Computed values

We ran DFT-r2SCAN on a neutral F_i center in MgZn5O6 [Pm, no. 6] (cell size N_atoms = 24) and found that its calculated width of the largest electronic gap close to E_F is 1.699 eV and its calculated energy gap between occupied and unoccupied states is 0.000 eV.
We ran rMGGAC on Cr2Co3Ir3 [Fmmm] (remark: doubtful: the run may have ended in a false, metastable or unconverged electronic or spin state) and found that its net magnetization is 1.3 μ_B/atom.
Measurements on bulk Gd2O2S (P-3m1) find an optical gap of 4.6 eV (roughly, at an unstated temperature). When a (10-11)-oriented surface of hexagonal GOS [P-3m1, no. 164] (11.8 Å thick layer) is calculated with DFT-HSE06, the calculated E_g is 1.0 eV.
We ran mTASK on a (110)-oriented surface of Mg4AgIn5 [P4/mmm, no. 123] (9.1 Å thick layer) (remark: doubtful) and found that its electronic DOS in a window of about ±0.2 eV centered on the Fermi energy is 0.378 states/eV per atom.
We ran DFT-HSE06 on a neutral In vacancy (site 3 of 3) in In5As2Sb3 [C2/m] (30-atom cell) and found that its electronic DOS in a window of about ±0.4 eV centered on the Fermi energy is 0.383 states/eV per atom.
When a (11-20)-oriented surface of CaScBi2 [R-3m, no. 166] (12.7 Å thick layer) is calculated with WC, the electronic DOS in a window of about ±0.2 eV centered on the Fermi energy is 0.541 states/eV per atom.
We ran DFT-r2SCAN on the (100) surface of Sr2NiH5 [I4mm] (5.2 Å film) and found that its surface energy σ is 0.7 J m⁻².
We ran DFT (LDA) on a (110)-oriented surface of Cs2Rh2NiS4 [Fmmm, no. 69] (5.1 Å thick layer) (remark: doubtful) and found that its work function Φ is 2.8 eV.
We ran AM05 on an Al_Sn center in Cd2SnSiO6 [R3, no. 146] (1/4 substitution) and found that its calculated width of the largest electronic gap close to E_F is 1.848 eV and its calculated energy gap between occupied and unoccupied states is 0.000 eV.
When the (010) surface of GaAlS2Se [Cm] (9.3 Å film) is calculated with WC (remark: doubtful: it includes the strain energy of another functional's geometry), the surface energy σ is 0.5 J m⁻².
We ran rVV10 on BiSb5Se6Te3 [Cm, no. 8] and found that its V/N is 30 Å^3/atom.
Measurements on CdGeP2 (I-42d) find a volume of 22.15 Å³/atom (diffraction). We ran PET-MAD-S 1.6+D3(BJ) (machine-learned potential) on cadmium germanium phosphide chalcopyrite and found that its V/N is 22 Å^3/atom.
When BiBO3 (P21/c) is measured, the volume is 13.07 Å³/atom (diffraction). We ran DFT-r2SCAN on bismuth orthoborate [P21/c, no. 14] and found that its V/N is 13 Å^3/atom.
When a (100)-oriented surface of Pb2SeTe [Pmn21, no. 31] (11.4 Å thick layer) is calculated with DFT-HSE06, the ionization potential is 4.9 eV.
When InGa3AlSb5 [Cm, no. 8] is calculated with r²SCAN+D3(BJ) (remark: doubtful: it includes the strain energy of another functional's geometry), the ΔH_f is -0.2 eV per atom.
We ran WC on a N_C center (next to 6 Ta) in TaNbC2 [R-3m, no. 166] (25% N doping) and found that its electronic DOS in a window of about ±0.4 eV centered on the Fermi energy is 0.335 states/eV per atom.
When the (110) surface of AgInBi [F-43m] (4.8 Å film) is calculated with DFT-r2SCAN (remark: doubtful), the work function Φ is 4.2 eV.
When Lu3TeSe2H3 [R32, no. 155] is calculated with PET-OMAD-S (machine-learned potential), the speed of sound (shear waves, polycrystal) is 2.181 km s⁻¹ and the Debye temperature from elastic wave velocities is 286.5 K.
We ran DFT-PBEsol on the (001) surface of CrPd2Au6 [C2/m] (12.1 Å film) (remark: not the ground state) and found that its electronic DOS in a window of about ±0.2 eV centered on the Fermi energy is 0.545 states/eV per atom, its spin polarization near E_F is 39.49 % and its largest on-site spin moment is 3.369 Bohr magnetons.
We ran HISS on a sheet of Cu2Bi2O2SSe [P4mm] (3 layers) (remark: doubtful) and found that its work function Φ is 6.9 eV.
We ran DFT-r2SCAN on a (010)-oriented surface of PbCdSn2Te4 [C2/m, no. 12] (4.4 Å thick layer) and found that its surface energy σ is 0.1 J m⁻².
When a neutral Ir_Cu center in Ti2MnIr2CuGa2 [P-4m2, no. 115] (cell size N_atoms = 32) is calculated with DFT-PBEsol, the electronic DOS in a window of about ±0.4 eV centered on the Fermi energy is 0.385 states/eV per atom.
We ran DFT-HSE06 on a (100)-oriented surface of BaAu2GaSi [P4/nmm, no. 129] (6.8 Å thick layer) (remark: doubtful: it includes the strain energy of another functional's geometry) and found that its surface energy σ is 0.7 J m⁻².
We ran HISS on a (001)-oriented slab of Sr3AgIn (approximately 11 Å in thickness, {110}-oriented in the parent tetragonal frame, gallium in place of the outermost indium) and found that its calculated E_g is 0.0 eV.